Computed values

HP-Bi2O3 (P31c) by r2SCAN => atomic volume 16.1 Å^3/atom; vs measured: Bi2O3 (P-421c): volume = 16.91 Å³/atom (diffraction)
hexagonal ordered Zr0.5Ti0.5 (P-6m2, #187) by r2SCAN => atomic volume 20.5 Å^3/atom